Calculated properties

Calculations on monoclinic Zn₃SSeTe in #8 (+1.12% shear strain between [001] and [010]) with LDA yield a calculated direct gap E_g,dir of 1.064 eV.

Calculations on trigonal AlScYN₃ in #156 with mBJ yield a directional harmonic mean hole mass ⟨1/m_h*⟩⁻¹ of 0.504 m₀.

With PBEsol, we obtain for monoclinic CdMgSeS in #7 a V/N of 24.4 Å3/atom.

Calculations on LaLuNi6Cu4 in P6/mmm with HISS+SOC yield an electronic density of states near the Fermi level (within about 0.4 eV) of 0.343 states/eV per atom and an enthalpy of mixing ΔH_mix from the P6/mmm end members LaNi₃Cu₂ and LuNi₃Cu₂ of 4.199 meV per atom.

Calculations on monoclinic TaLa₂LiO₆ in #14 with PBEsol yield a lowest zone-centre optic mode frequency (negative when imaginary) of 63.55 cm^-1, a mean clamped-ion dielectric constant of 4.826 and an orientationally averaged refractive index in the long-wavelength limit of 2.197.

Calculations on Au2AgNiIn2 in C2 (+1% biaxial strain in the (010) plane) with vdW-DF3-opt2 yield an electronic density of states near the Fermi level (within about 0.2 eV) of 0.432 states/eV per atom.

With HSE06+BSE, we obtain for rhombohedral HgCaI₂ in #166 a n at 589 nm including e–h interaction of 2.321.

With HSE06, we obtain for rhombohedral perovskite CuLaO₃ (+1.2% uniaxial strain along [0001]) an electronic density of states near the Fermi level (within about 0.2 eV) of 0.200 states/eV per atom.

With r²SCAN, we obtain for hexagonal PtCaP in #194 an electronic density of states near the Fermi level (within about 0.2 eV) of 0.455 states/eV per atom, a direction-averaged Drude plasma frequency of 5.477 eV, a bare in-plane plasma frequency ω_p,ab of 6.590 eV, a free-carrier plasma energy in the c direction of 1.770 eV, a mean ρ_0 × λ over crystal directions of 13.55 10⁻¹⁶ Ω m² and a resistivity–mean free path product in the basal plane of 9.567 10⁻¹⁶ Ω m².

With HSE06, we obtain for rhombohedral SnPt₂La in #166 (remark: doubtful) an average electron speed at the Fermi level of 7.291 10⁵ m/s.

Calculations on monoclinic Ga₂Ag₂SeSTe₂ in #5 with SevenNet-l3i5 (machine-learned potential) yield a v_t (polycrystal) of 1.589 km s⁻¹ and a Θ_D (elastic) of 176.0 K.

Calculations on Ti6PdSb2 in P-62m with optB86b-vdW yield an electronic density of states near the Fermi level (within about 0.2 eV) of 0.844 states/eV per atom.

Calculations on BaCu2P2 in P4/nmm with HSE06 (remark: without LO-TO splitting) yield a highest optical phonon frequency at Γ of 263 cm^-1.

Calculations on tetragonal CuAuPt₂ in #99 with r²SCAN+rVV10 yield a formation energy from the elements of -0.06 eV/atom.

Calculations on monoclinic Bi₂Sn₂Te₅ in #8 with LDA yield a V/N of 33.1 Å3/atom.

With HSE06, we obtain for trigonal Zn₃Be₃Se₅Te in #156 a V/N of 21.0 Å3/atom.

With r²SCAN, we obtain for kotulskite (PdTe) in P63/mmc (-2.25% uniaxial strain along [0001]) a V/N of 21.6 Å3/atom. In experiments on unstrained PdTe (P63/mmc), the volume is 21.17 Å³/atom (diffraction).

With r²SCAN, we obtain for Sr4BrCl7 in P-43m a calculated bandgap energy of 5.60 eV.

Calculations on hexagonal TiHfP in #189 with PET-MAD-S 1.6 (machine-learned potential) yield a formation energy from the elements of -1.18 eV/atom.

With PET-OMAD-S (machine-learned potential), we obtain for tetragonal In₂ScAlN₄ in #139 (at 8 GPa) a lowest zone-centre optic mode frequency (negative when imaginary) of -142.4 cm^-1.

Calculations on tetragonal GaAl₄Pt in #123 with rev-vdW-DF2 yield an electronic density of states near the Fermi level (within about 0.2 eV) of 0.261 states/eV per atom.

With HSE06, we obtain for Pd3Zn in Pm-3m a V/N of 14.7 Å3/atom.

With MS2, we obtain for cubic InLiC in #216 a V/N of 12.9 Å3/atom.

With vdW-DF-cx, we obtain for KGeH3 in R3m a directional harmonic mean hole mass ⟨1/m_h*⟩⁻¹ of 0.435 m₀.